Simulation summary

DFT-PBEsol run on Pb6SiO8 [P6_3mc, hexagonal] finished: mean electron effective mass = 0.39 m_e
r2SCAN+D3(BJ) run on H2SeO4 [P2_12_12_1, orthorhombic] finished: mean electron effective mass = 0.62 m_e
DFT-PBE run on Sn2Sb2O7 [P21/c] finished: mean electron effective mass = 1.47 m_e
RPBE run on PbAl2HfO6 [Imm2] finished: mean electron effective mass = 1.16 m_e
DFT (LDA) run on CaPbSe2 [R-3m] finished: mean electron effective mass = 0.19 m_e
DFT-PBE run on HfZr3S8 [I-42m], at 1 GPa finished: mean electron effective mass = 0.26 m_e
revPBE+SOC run on Mg2Zn2S3Se [P3m1, trigonal], biaxial ε∥ = +1.6%, (10-10) plane finished: mean electron effective mass = 0.21 m_e
revTPSS run on PbTiO3 [Pm-3m], on the lattice of PbZrO3 (remark: doubtful) finished: mean electron effective mass = 0.77 m_e
DFT-r2SCAN run on InAl2PAs2 [I-4m2, tetragonal], external pressure of 2 GPa finished: mean electron effective mass = 0.33 m_e
DFT-PBE run on BaCaHf2O6 [P4/mmm], on the lattice of BaSrHf2O6 finished: mean electron effective mass = 0.48 m_e
DFT-PBEsol run on RbLiTaNbO6 [R3m, rhombohedral] finished: mean electron effective mass = 0.76 m_e
DFT (LDA) run on CdZn3Se4 [P-43m, cubic] finished: mean electron effective mass = 0.07 m_e
LAK run on CSiO4 [P-6m2] finished: mean electron effective mass = 0.68 m_e
DFT (LDA) run on RbLaF4 [R-3m, rhombohedral], biaxial ε∥ = +0.8%, (0001) plane (remark: doubtful) finished: mean electron effective mass = 0.53 m_e
DFT (LDA) run on Ga3TeSeS, 2D slab, biaxial strain ε∥ = +0.75% finished: mean electron effective mass = 0.18 m_e
DFT (LDA) run on 8H-ZnS [P6_3mc, hexagonal], +1.6% (0001) biaxial strain, out-of-plane dimension fixed finished: mean electron effective mass = 0.16 m_e; vs experiment: unstrained ZnS (phase not stated): electron mass 0.28 m_e (at Γ)
DFT-r2SCAN run on Sn3N4 [I-43d, cubic] finished: mean electron effective mass = 0.11 m_e
DFT-r2SCAN run on MnSe2O6 [P2_1/c, monoclinic], +3% strain applied along the [001] axis (remark: doubtful) finished: mean electron effective mass = 1.16 m_e
DFT-r2SCAN run on tetragonal gamma-LiAlO2, biaxial ε∥ = -1.6%, (001) plane finished: mean electron effective mass = 0.49 m_e
DFT-PBE run on Lu3C2I [P-3m1] finished: mean electron effective mass = 0.27 m_e
DFT-PBE run on FeGa3 [P42/mnm], +3% biaxial strain in the (001) plane (remark: doubtful) finished: mean electron effective mass = 1.27 m_e
r2SCAN+D3(BJ) run on CaCO3 [Pnma, orthorhombic], biaxial ε∥ = +0.8%, (001) plane finished: mean electron effective mass = 1.34 m_e
PBE+D3 run on Zn2GeSiN4 [Pc, monoclinic], +2.25% (001) biaxial strain, out-of-plane dimension fixed finished: mean electron effective mass = 0.24 m_e
PBE+D3(BJ) run on AuAlSe2 [Pmn2_1, orthorhombic] (remark: doubtful: the k-points may have missed a band edge, or a crossing of bands) finished: mean electron effective mass = 0.42 m_e
DFT-PBEsol run on cubic SrTiO3 [Pm-3m, cubic], external pressure of 6 GPa finished: mean electron effective mass = 0.52 m_e; vs experiment: SrTiO3 (Pm-3m): electron mass 1.8 mₑ (roughly, a density-of-states mass, at light doping, below 9 K, from the electronic specific heat, on Nb-doped single crystals)
DFT (LDA) run on Cu3NbSe2S2 [Cmm2, orthorhombic], biaxial ε∥ = -0.5%, (001) plane (remark: doubtful) finished: mean electron effective mass = 1.11 m_e
DFT-PBE run on Cd4PTe2Br [Pmm2, orthorhombic], +0.8% strain applied along the [100] axis (remark: doubtful: the gap is so narrow that the bands may be inverted) finished: mean electron effective mass = 0.07 m_e
LDA (VWN) run on InS [P63/mmc], on the lattice of InSe (remark: doubtful: the gap is so narrow that the bands may be inverted) finished: mean electron effective mass = 0.09 m_e; vs experiment: unstrained InS (orthorhombic, Pnnm): electron mass 0.4 m_e
DFT-PBEsol run on huntite-type LaFe3B4O12, biaxial ε∥ = +1.5%, (0001) plane (remark: not the ground state; doubtful) finished: mean electron effective mass = 5.91 m_e
DFT-PBE run on ScCuS2 [P3m1, trigonal] finished: mean electron effective mass = 0.78 m_e
DFT (LDA) run on cubic CaZrO3, external pressure of 1.5 GPa finished: mean electron effective mass = 0.49 m_e
r2SCAN+rVV10 run on Sb3AsSe3 [R3m, rhombohedral], -2.4% strain applied along the [1-100] axis (remark: doubtful) finished: mean electron effective mass = 1.76 m_e